Task: estimate the MACE-MPA-0 (machine-learned potential) result for Ag1 O1 S1 Sc1 in #156.
Answer: elastic stiffness constant C44 11.12 GPa, ν (Hill average) 0.398, longitudinal wave velocity of the polycrystalline aggregate 4.514 km s⁻¹, speed of sound (shear waves, polycrystal) 1.856 km s⁻¹ and θD^el 236.6 K

Q: What does PET-OMat-S (machine-learned potential) give for Mo3 Ta3 W1 in #160?
A: The elastic stiffness constant C44 is 94.64 GPa, the ν (Hill average) is 0.342, the longitudinal wave velocity of the polycrystalline aggregate is 4.895 km s⁻¹, the speed of sound (shear waves, polycrystal) is 2.400 km s⁻¹ and the θD^el is 313.6 K.

Q: What does PET-OMat-S (machine-learned potential) give for Al1 As1 P1 Tl1 in #160?
A: The elastic stiffness constant C44 is 25.09 GPa, the ν (Hill average) is 0.287, the longitudinal wave velocity of the polycrystalline aggregate is 4.125 km s⁻¹, the speed of sound (shear waves, polycrystal) is 2.253 km s⁻¹ and the θD^el is 253.2 K.

Task: estimate the GGA-PBE result for CsCl-type nickel beryllide.
Answer: elastic stiffness constant C44 136.9 GPa, direction-averaged Drude plasma frequency 6.460 eV, (ρλ)_avg over directions 6.753 10⁻¹⁶ Ω m², ν (Hill average) 0.284, longitudinal wave velocity of the polycrystalline aggregate 6.947 km s⁻¹ and speed of sound (shear waves, polycrystal) 3.815 km s⁻¹

Q: What does MACE-MPA-0+D3(BJ) (machine-learned potential) give for NaLiTaNbO6 in R3?
A: The elastic stiffness constant C44 is 60.87 GPa, the ν (Hill average) is 0.259, the longitudinal wave velocity of the polycrystalline aggregate is 5.945 km s⁻¹, the speed of sound (shear waves, polycrystal) is 3.392 km s⁻¹ and the θD^el is 497.3 K.

Q: What does SevenNet-l3i5 (machine-learned potential) give for Br1 Cl2 Cs1 Pb1 in #123?
A: The elastic stiffness constant C44 is 4.09 GPa, the ν (Hill average) is 0.314, the longitudinal wave velocity of the polycrystalline aggregate is 2.719 km s⁻¹, the speed of sound (shear waves, polycrystal) is 1.415 km s⁻¹ and the θD^el is 138.3 K.

Task: estimate the SevenNet-0 (machine-learned potential) result for ordered Hg3P0.5As1.5 in #166 (remark: doubtful: it relaxed to a cell whose proportions differ from the given one's by over 8%).
Answer: elastic stiffness constant C44 7.43 GPa

Task: estimate the r2SCAN meta-GGA result for Fe1 Te1 Ti1 in #216.
Answer: elastic stiffness constant C44 70.58 GPa, ν (Hill average) 0.275, longitudinal wave velocity of the polycrystalline aggregate 5.915 km s⁻¹, speed of sound (shear waves, polycrystal) 3.298 km s⁻¹ and θD^el 428.1 K

Task: estimate the SevenNet-l3i5 (machine-learned potential) result for ordered NaTa0.5Nb0.5O3 in #83.
Answer: elastic stiffness constant C44 72.40 GPa, ν (Hill average) 0.198, longitudinal wave velocity of the polycrystalline aggregate 6.813 km s⁻¹, speed of sound (shear waves, polycrystal) 4.179 km s⁻¹ and θD^el 593.6 K

Task: estimate the GGA-PBE result for As1 Br1 Cd2 in #156.
Answer: elastic stiffness constant C44 3.34 GPa

Q: What does vdW-DF-C09 give for B2 W0.5Mo0.5 in #221?
A: The elastic stiffness constant C44 is 133.0 GPa, the ν (Hill average) is 0.296, the longitudinal wave velocity of the polycrystalline aggregate is 5.820 km s⁻¹, the speed of sound (shear waves, polycrystal) is 3.134 km s⁻¹ and the θD^el is 416.5 K.

Task: estimate the GGA-PBEsol result for Nb in Im-3m.
Answer: elastic stiffness constant C44 17.33 GPa, ν (Hill average) 0.426, longitudinal wave velocity of the polycrystalline aggregate 5.085 km s⁻¹, speed of sound (shear waves, polycrystal) 1.820 km s⁻¹ and θD^el 236.2 K
Measurements on it find a C44 of 29 GPa (bcc), a Poisson's ratio of 0.397 (bcc, 298 K), a longitudinal speed of sound of 5068 m/s (293 K), a transverse speed of sound of 2.076 km/s (298 K, quasi-isotropic) and a Debye temperature of 277 K (calorimetric, low-temperature specific heat).

Q: What does SevenNet-l3i5 (machine-learned potential) give for K1 La1 O6 Ru2 in #123?
A: The elastic stiffness constant C44 is 51.76 GPa, the ν (Hill average) is 0.343, the longitudinal wave velocity of the polycrystalline aggregate is 6.272 km s⁻¹, the speed of sound (shear waves, polycrystal) is 3.063 km s⁻¹ and the θD^el is 439.5 K.

Q: What does GGA-PBE give for Ca2PbH6 in P-3m1?
A: The elastic stiffness constant C44 is 23.20 GPa.

Q: What does PET-OMAD-S (machine-learned potential) give for Hg2Zn2SeTe3 in R3m?
A: The elastic stiffness constant C44 is 14.17 GPa, the ν (Hill average) is 0.342, the longitudinal wave velocity of the polycrystalline aggregate is 3.130 km s⁻¹, the speed of sound (shear waves, polycrystal) is 1.535 km s⁻¹ and the θD^el is 165.5 K.

Task: estimate the MACE-MPA-0 (machine-learned potential) result for C1 Mo1 Ti1 in #156.
Answer: elastic stiffness constant C44 39.99 GPa, ν (Hill average) 0.365, longitudinal wave velocity of the polycrystalline aggregate 7.319 km s⁻¹, speed of sound (shear waves, polycrystal) 3.372 km s⁻¹ and θD^el 489.7 K

Task: estimate the MACE-MPA-0 (machine-learned potential) result for Ge2 Nb1 Sn1 in #115.
Answer: elastic stiffness constant C44 4.68 GPa, ν (Hill average) 0.465, longitudinal wave velocity of the polycrystalline aggregate 3.439 km s⁻¹, speed of sound (shear waves, polycrystal) 0.883 km s⁻¹ and θD^el 99.14 K

Task: estimate the SevenNet-0 (machine-learned potential) result for niobium arsenide (NbAs) in #109 (on the lattice of NbP).
Answer: elastic stiffness constant C44 37.08 GPa, ν (Hill average) 0.391, longitudinal wave velocity of the polycrystalline aggregate 5.816 km s⁻¹, speed of sound (shear waves, polycrystal) 2.457 km s⁻¹ and θD^el 326.9 K
Measurements on unstrained NbAs (Weyl semimetal phase, I41md) find a Debye temperature of 450 K (single crystal, calorimetric, thermal relaxation calorimetry).

Q: What does MACE-MPA-0 (machine-learned potential) give for AlIn2GaO6 in R3?
A: The elastic stiffness constant C44 is 73.61 GPa, the ν (Hill average) is 0.307, the longitudinal wave velocity of the polycrystalline aggregate is 6.752 km s⁻¹, the speed of sound (shear waves, polycrystal) is 3.561 km s⁻¹ and the θD^el is 530.0 K.

Q: What does MACE-MPA-0 (machine-learned potential) give for C1 Cr5 Hf1 N5 in #156?
A: The elastic stiffness constant C44 is 130.1 GPa, the ν (Hill average) is 0.293, the longitudinal wave velocity of the polycrystalline aggregate is 7.156 km s⁻¹, the speed of sound (shear waves, polycrystal) is 3.870 km s⁻¹ and the θD^el is 619.5 K.

Q: What does MACE-MPA-0 (machine-learned potential) give for Cu1 O2 Zn1 in #156?
A: The elastic stiffness constant C44 is 20.02 GPa, the ν (Hill average) is 0.409, the longitudinal wave velocity of the polycrystalline aggregate is 5.360 km s⁻¹, the speed of sound (shear waves, polycrystal) is 2.102 km s⁻¹ and the θD^el is 309.3 K.

Q: What does PET-MAD-S 1.6 (machine-learned potential) give for Al1 As2 Ga2 P1 in #119?
A: The elastic stiffness constant C44 is 54.64 GPa, the ν (Hill average) is 0.245, the theoretical Vickers hardness (Hv, empirical model) is 6.430 GPa, the longitudinal wave velocity of the polycrystalline aggregate is 5.372 km s⁻¹, the speed of sound (shear waves, polycrystal) is 3.120 km s⁻¹ and the θD^el is 368.0 K.

Task: estimate the AM05 result for zirconium nitride (ZrN) in #225 (on the lattice of TiN).
Answer: elastic stiffness constant C44 126.2 GPa

Task: estimate the Stillinger-Weber (force field) result for ordered Cd0.625Zn0.375S0.875Se0.125 in #156.
Answer: elastic stiffness constant C44 33.77 GPa, ν (Hill average) 0.275, longitudinal wave velocity of the polycrystalline aggregate 5.095 km s⁻¹, speed of sound (shear waves, polycrystal) 2.839 km s⁻¹ and θD^el 330.4 K

Task: estimate the PET-OMat-S (machine-learned potential) result for Ga1 Pt2 in #189.
Answer: elastic stiffness constant C44 55.28 GPa, ν (Hill average) 0.416, longitudinal wave velocity of the polycrystalline aggregate 3.801 km s⁻¹, speed of sound (shear waves, polycrystal) 1.438 km s⁻¹ and θD^el 195.9 K

Task: estimate the GFN1-xTB (tight binding) result for Al8 As4 N1 P3 in #160.
Answer: elastic stiffness constant C44 26.49 GPa, ν (Hill average) 0.309, theoretical Vickers hardness (Hv, empirical model) 4.550 GPa, longitudinal wave velocity of the polycrystalline aggregate 5.846 km s⁻¹, speed of sound (shear waves, polycrystal) 3.075 km s⁻¹ and θD^el 375.4 K

Q: What does revPBE give for CuAu-ordered In0.5Ga0.5Sb (remark: doubtful)?
A: The elastic stiffness constant C44 is 28.03 GPa, the ν (Hill average) is 0.253, the theoretical Vickers hardness (Hv, empirical model) is 3.298 GPa, the longitudinal wave velocity of the polycrystalline aggregate is 3.559 km s⁻¹, the speed of sound (shear waves, polycrystal) is 2.045 km s⁻¹ and the θD^el is 208.7 K.

Task: estimate the PET-MAD-S 1.6 (machine-learned potential) result for InGa2PSb2 in I-4m2.
Answer: elastic stiffness constant C44 35.81 GPa, ν (Hill average) 0.273, theoretical Vickers hardness (Hv, empirical model) 4.246 GPa, longitudinal wave velocity of the polycrystalline aggregate 4.125 km s⁻¹, speed of sound (shear waves, polycrystal) 2.306 km s⁻¹ and θD^el 252.7 K

Task: estimate the SevenNet-l3i5 (machine-learned potential) result for Ti2CuNiAl8 in P4/mmm.
Answer: elastic stiffness constant C44 51.85 GPa

Q: What does MACE-MPA-0 (machine-learned potential) give for Co1 Ni4 Si10 in #166?
A: The elastic stiffness constant C44 is 50.29 GPa, the ν (Hill average) is 0.355, the longitudinal wave velocity of the polycrystalline aggregate is 7.210 km s⁻¹, the speed of sound (shear waves, polycrystal) is 3.420 km s⁻¹ and the θD^el is 483.0 K.

Task: estimate the PET-MAD-S 1.6 (machine-learned potential) result for C5 Hf2 Ta3 in #166.
Answer: elastic stiffness constant C44 200.8 GPa, ν (Hill average) 0.239, longitudinal wave velocity of the polycrystalline aggregate 5.746 km s⁻¹, speed of sound (shear waves, polycrystal) 3.365 km s⁻¹ and θD^el 490.4 K

Task: estimate the MACE-MPA-0 (machine-learned potential) result for rutile HfO2 in P42/mnm.
Answer: elastic stiffness constant C44 108.3 GPa and ν (Hill average) 0.289
Experiment gives HfO2 (phase not stated) a Poisson's ratio of 0.2.